Computed values

compound, space group, system, method, remark, result, experiment
ordered SnS₀.₅Se₀.₅, R3m, -, rVV10, -, mass density 5.038 g cm⁻³; average nearest-neighbor distance ⟨dNN⟩ 2.805 Å; lattice constant a 4.108 Å; unit-cell edge length c 23.57 Å; average nearest-neighbor distance at the 3-coordinate Sn site 2.805 Å, -
La2Rh4CoBi3, P-4m2, -, PBEsol, -, B0 119 GPa, -
Ti5FeZn4, P4/mmm, on the lattice of Zr5FeZn4, LDA, -, "density of states within about 0.2 eV of the Fermi energy 0.796 states/eV per atom; spin polarisation in the vicinity of the Fermi level 10.95 %; highest spin magnetic moment among all atomic sites 1.143 Bohr magnetons; E_MCA (positive: easy axis, negative: easy plane) 0.000 meV per atom; magnetocrystalline anisotropy energy density (positive for an easy axis) 0.002 MJ/m³; mL (most magnetic element) 0.031 Bohr magnetons", -
ZnLuAlTe4, I-4, -, AM05, -, calculated bandgap energy 1.7 eV, -
Au₄PdY, F4̄3m, -, HSE06, -, V/N 19 Å³ per atom, -
ZrS3, P21/m, -, r2SCAN+rVV10, -, direction-averaged hole mass mh (harmonic mean) 0.722 mₑ, "hole mass = 0.49 m_e (along a, nano-ARPES)"
In8Ga3, C2/m, -, PBEsol, "doubtful: the k-mesh, or the interpolation on it, may be too coarse", enthalpy of formation 0.0 eV atom⁻¹, -
AgPd4NiSn2, Amm2, -, MACE-MPA-0 (machine-learned potential), -, lowest zone-center optical phonon frequency (negative if imaginary) 34.37 1/cm, -
RuTi₃, P4/mmm, -, PET-OMat-S (machine-learned potential), -, V/N 16 Å³ per atom, -
Au₂BaSi, P6₃/mmc, in the BaNi₂Si lattice, r²SCAN, -, density of states within about 0.2 eV of the Fermi energy 0.399 states/eV per atom; Voigt–Reuss–Hill shear modulus 45.70 GPa; Young's modulus (Voigt–Reuss–Hill average) 126.0 GPa; C11 249.4 GPa; C12 144.1 GPa; C13 149.1 GPa, -
Co₅Ir₃, Pmm2, -, PBEsol+DMFT, -, largest lasting magnetic moment of any d shell in the paramagnetic regime 0.910 Bohr magnetons; maximum equal-time d-shell moment 1.668 Bohr magnetons; quasiparticle mass renormalization 1.835, -
BaSrGeAs2, P21, +1.5% biaxial strain in the (001) plane, TPSS, -, calculated bandgap energy 0.6 eV, -
AlAsS₄, I4̄, -, r²SCAN, -, C33 41.29 GPa; C44 26.32 GPa; Poisson's ratio νH in the Hill approximation 0.231; longitudinal acoustic velocity (polycrystalline average) 4.057 km s⁻¹; vt (polycrystal) 2.399 km s⁻¹; elastic-constant Debye temperature TD 273.8 K, -
Ti₃V₂Si₄, P2₁/c, -, r²SCAN, -, V/N 14 Å³ per atom, -
SnMg₄SiO₈, P3m1, uniaxial strain ε = -2% along [11̄00], r²SCAN, -, average lateral strain 0.678 %, -
layered perovskite Ti₂Ca₃O₇, -, under 5 GPa pressure, PET-OMAD-S (machine-learned potential), -, V/N 11 Å³ per atom, -
TaV8Mo, C2/m, -, PBEsol, -, density of states within about 0.2 eV of the Fermi energy 1.389 states/eV per atom, -
Cu₂PdMg₄, R3̄m, -, PET-OMat-S (machine-learned potential), -, V/N 18 Å³ per atom, -
Ga₄AlNP₄, R3m, -1.5% equibiaxial strain in (0001), HSE06, -, lattice constant a 3.665 Å; unit-cell edge length c 46.16 Å; mass density 4.117 g cm⁻³; average nearest-neighbor distance ⟨dNN⟩ 2.216 Å; smallest first-neighbour distance of phosphorus 2.292 Å; distance from P to its farthest first-shell neighbor 2.352 Å, -
PdAg₃Co₁₂, P6̄m2, -, MACE-MPA-0 (machine-learned potential), -, B0 161 GPa, -
ordered Ge₀.₂₅Si₀.₇₅O₂, P2/m, -, PBEsol, -, direction-averaged hole mass mh (harmonic mean) 1.240 mₑ, -
Mo₂VS₄, C2/m, -, r²SCAN, -, enthalpy of formation -1.0 eV atom⁻¹, -
CrKSe₂, R3̄m, -, PET-OMat-S (machine-learned potential), -, enthalpy of formation -0.8 eV atom⁻¹, -
manganese(II) iodide, C2/m, in the MnAt₂ lattice, LDA, -, highest spin magnetic moment among all atomic sites 4.737 Bohr magnetons, "unstrained MnI2 (trigonal, P-3m1): ordered moment = 4.6 μB (for Mn, 1.3 K)"
MgAg2GeSe4, Ama2, -, vdW-DF, doubtful: it includes the strain energy of another functional's geometry, enthalpy of formation -0.3 eV atom⁻¹, -
Rb2PdH6, Fm-3m, +1% biaxial strain in the (001) plane, HSE06, doubtful, electron band mass 0.68 mₑ, -
AlNiCo₂, Fm3̄m, uniaxial strain ε = -0.8% along [111], PBEsol, -, magnetic moment per atom 0.6 Bohr magnetons per atom, -
rutile-type palladium(II) fluoride, -, Pnnm before geometry optimization, PBEsol+DMFT, -, calculated bandgap energy 3.7 eV, -
Ni₃Pt₂Mo₃Mn₂, P4/mmm, -, BEEF-vdW, -, density of states within about 0.2 eV of the Fermi energy 0.847 states/eV per atom; spin polarisation in the vicinity of the Fermi level -7.24 %; highest spin magnetic moment among all atomic sites 3.416 Bohr magnetons, -
Ta2MoOs, Fm-3m, -, LDA, -, V/N 16 Å³ per atom, -
Ca2MgCo2, Immm, -, r²SCAN, doubtful: it relaxed to a cell whose proportions differ from the given one's by over 8%, B0 45 GPa, -
NbZr₅C₅, C2/m, uniaxial strain ε = +0.75% along [001], optB88-vdW, -, density of states within about 0.4 eV of the Fermi energy 0.344 states/eV per atom, -